In₂Rh (space group Fm3̄m, no. 225) by OFR2 -> density of states within about 0.2 eV of the Fermi level 0.513 states/eV per atom, mean Fermi velocity 8.501 10⁵ m/s
Ag₃W₅ (space group Cmm2, no. 35) by EAM (force field) -> lowest optical phonon at the zone centre (negative if imaginary) 11.31 cm⁻¹
Ni₃Cr (space group P6₃/mmc, no. 194) by DFT-r2SCAN (remark: not the ground state) -> formation energy 0.05 eV per atom
chalcopyrite ZnSnAs2 (space group I-42d), +1.5% biaxial strain in the (001) plane, other dimensions held by HSEsol -> computed band gap 0.39 eV; vs observed: unstrained ZnSnAs2 (I-42d): band gap = 0.67 eV
Ag7Cu (space group Pmmm) by vdW-DF-cx -> density of states within about 0.2 eV of the Fermi level 0.269 states/eV per atom
C₃H₂₀N₄O₁₀ (space group Fmm2, no. 42), under an applied pressure of 4 GPa by rVV10 -> volume 7.2 Å³ per atom; vs observed: C3H20N4O10 (Fmm2) at ambient pressure: volume = 8.10 Å³/atom (diffraction)
Ga₂Mg₄N (space group I4₁/amd, no. 141) by optB88-vdW -> density of states within about 0.4 eV of the Fermi level 0.153 states/eV per atom
α-AlTi₃C₂, under biaxial strain of -3% in the (112̄0) plane by r2SCAN+D3(BJ) -> volume 11.9 Å³ per atom
orthorhombic BaSi2 (space group Pnma), +0.75% biaxial strain in the (010) plane by B1WC -> computed band gap 1.57 eV; vs observed: unstrained BaSi2 (orthorhombic, BaSi2 type, Pnma): band gap = 1.3 eV (300 K, indirect; one of two listed values)
Ag₂Mn₂AsS₆ (space group C2, no. 5) by DFT-r2SCAN (remark: doubtful: the cells may differ in a second way, such as a distortion that only some of them made, so their differences needn't come from the stated change) -> largest spin moment on one atom 3.745 μB
MgLa2PbO6 (space group R-3) by MACE-MPA-0 (machine-learned potential) (remark: without LO-TO splitting) -> highest zone-center phonon 588 cm⁻¹
ordered In₀.₇₅Ga₀.₂₅Te₀.₂₅Se₀.₇₅ (space group R3m, no. 160), under uniaxial strain of -2.4% in the [112̄0] direction, other dimensions fixed by r2SCAN+D3(BJ) -> energy relative to the unstrained cell 4.147 meV/atom, uniaxial stress, positive in tension -1.847 GPa
MnPtCo3Ni3 (space group Amm2) by PET-OMat-S (machine-learned potential) -> bulk modulus 170 GPa
Co₂USi₂ (space group P4/nmm, no. 129) by PET-OMat-S (machine-learned potential) (remark: without LO-TO splitting) -> highest zone-center phonon 414 cm⁻¹
hexagonal EuCl₃ by N12 -> density of states within about 0.2 eV of the Fermi level 1.877 states/eV per atom, spin polarisation near the Fermi level 96.13 %, largest spin moment on one atom 6.259 μB
ordered Sn₂Ge₀.₅Si₀.₅C (space group Pm, no. 6), uniaxial [100] strain of +4.5% by DFT-HSE06 -> density of states within about 0.2 eV of the Fermi level 0.149 states/eV per atom
Si₄AsN₃O₂ (space group Cc, no. 9), P1 configuration, 31% heteroatomic pairs by SCAN -> hole mass (harmonic mean over directions) 1.968 m_e
Al₂YInN₄ (space group P3m1, no. 156), under biaxial strain of +3% in the (0001) plane by AK13 -> mean electronic relative permittivity 5.327, long-wavelength refractive index (mean over directions) 2.308
AsAl₃N₂P₂ (space group P3m1, no. 156) by RPA@r2SCAN -> formation energy -0.52 eV per atom
NbMoS4 (space group R3m), +4.5% shear strain between [11-20] and [1-100] by r2SCAN+D3(BJ) -> mean distance to the nearest neighbour 2.419 Å, shortest distance from Mo to its first shell of neighbours 2.398 Å, longest distance from Mo to its first shell of neighbours 2.439 Å
Nb3Cr5C4 (space group P4mm), spins ferromagnetic by optPBE-vdW -> magnetic moment 0.16 μB per atom
Al2Se3S2 (space group Cm) by DFT-HSE06 -> volume 24.3 Å³ per atom
SrCoCdGa2 (space group P4/mmm), on the lattice of SrCoZnGa2 by DFT-PBEsol -> reflectance at 589 nm 53.29 %, refractive index at 589 nm 4.241, extinction coefficient at 589 nm 2.974, refractive index at 193 nm 1.071, extinction coefficient at 193 nm 2.003
Pb4SbAsBr2 (space group I-4m2), +4.5% biaxial strain in the (001) plane by DFT-HSE06 -> computed band gap 0.17 eV
C₂₂H₁₈O₂ (space group P1̄, no. 2), under an applied pressure of 4 GPa by rVV10 -> computed band gap 1.79 eV
Ga3AlP2SbAs (space group P1), at 1 GPa by DFT-PBEsol (remark: doubtful: the gap is so narrow that the bands may be inverted) -> electron effective mass 0.11 electron masses
Hf3Ti2S5Se5 (space group Cm) by r2SCAN+SOC (remark: doubtful: it includes the strain energy of another functional's geometry) -> formation energy -1.56 eV per atom
PbMgSe2 (space group C2/m) by PET-OMat-S (machine-learned potential) -> volume 25.5 Å³ per atom
W4Fe5Ge (space group P4/mmm) by DFT-r2SCAN -> density 13.52 g/cm³, mean distance to the nearest neighbour 2.574 Å, lattice constant a 3.019 Å, lattice constant c 14.65 Å, mean distance from the W site to its 8 nearest neighbours 2.596 Å
Sn₂Cu₂Te₃ (space group P2₁/c, no. 14), under an applied pressure of 4 GPa by DFT-HSE06 -> density of states within about 0.4 eV of the Fermi level 0.213 states/eV per atom
C₃₂H₂₂Br₂O₂ (space group P1̄, no. 2) by HSE06+D3(BJ) -> lowest optical phonon at the zone centre (negative if imaginary) 20.08 cm⁻¹
CuSrSeF (space group P4/nmm, no. 129), with the lattice vectors of SrCuSF by DFT-HSE06 (remark: doubtful) -> hole mass (harmonic mean over directions) 0.631 m_e